Simulation summary

Within PET-OMAD-S (machine-learned potential), orthorhombic Cu3CS (Pmmm) is found to have a bulk modulus of 116 GPa.
Within LAK, marcasite-type RuAs2 (Pnnm) is found to have a calculated band gap of 0.70 eV. When it is measured, the band gap is 0.69 eV (powder, temperature-dependent resistivity).
Within DFT (PBE), monoclinic PtNiGeSi (P21) (ε_[100] = -1.5%, uniaxial) is found to have a volume of 14.4 Å³ per atom.
Within MACE-MPA-0 (machine-learned potential), InAl5N5Sb (P3m1) (+1% biaxial strain in the (0001) plane) is found to have an energy relative to the unstrained cell of 1.914 meV/atom and a mean in-plane stress, positive in tension of 2.175 GPa.
CaCl2-type CaBr2 (Pnnm) was studied in PBE+D3(BJ), where its lattice constant a equals 6.481 Å, its lattice constant b equals 6.890 Å, its lattice constant c equals 4.302 Å, its density equals 3.455 g/cm³, its mean distance to the nearest neighbour equals 2.883 Å and its shortest distance from Ca to another atom equals 2.883 Å. When it is measured, a = 6.584, b = 6.871, c = 4.342 Å (diffraction, on the paper's own axes) and the density is 3.353 g/cm³ (given as specific gravity).
Within rSCAN, monoclinic MnAu (C2/m) (under biaxial strain of -1.5% in the (100) plane, other dimensions fixed) is found to have a density of states within about 0.4 eV of the Fermi level of 0.493 states/eV per atom and a largest spin moment on one atom of 3.938 μB. As measured, unstrained MnAu (CsCl type, tetragonally distorted at room temperature, P4/mmm) has an ordered moment of 4.6 μB (for Mn, extrapolated to 0 K).
hexagonal RbMgF3 (P63/mmc) (+1.2% (0001) biaxial strain) was studied in PBE0@PBE, where its calculated band gap equals 9.91 eV.
Within SevenNet-l3i5 (machine-learned potential), PbZnSe2 (R-3m) is found to have a volume of 24.2 Å³ per atom.
Within PBE+D3(BJ), cubic La4BiSb3 (Pm-3m) (ε_[001] = -0.75%, uniaxial) is found to have a volume of 34.1 Å³ per atom.
tetragonal Gd2CuO4 (I4/mmm) (+1.5% (001) biaxial strain) was studied in DFT (PBE), where its lattice constant a equals 3.971 Å, its lattice constant c equals 11.88 Å, its density equals 7.833 g/cm³, its mean distance to the nearest neighbour equals 2.168 Å, its shortest distance from Cu to its first shell of neighbours equals 1.985 Å and its longest distance from Cu to its first shell of neighbours equals 1.985 Å. Measurements on unstrained Gd2CuO4 (tetragonal, I4/mmm) find a = 3.89, c = 11.85 Å.
Within PET-OMAD-S (machine-learned potential), hexagonal Ge3Si3N8 (P-6) is found to have a volume of 11.4 Å³ per atom.
TlGaSeTe (P-3m1) was studied in r²SCAN+D3(BJ), where its energy of formation equals -0.29 eV per atom.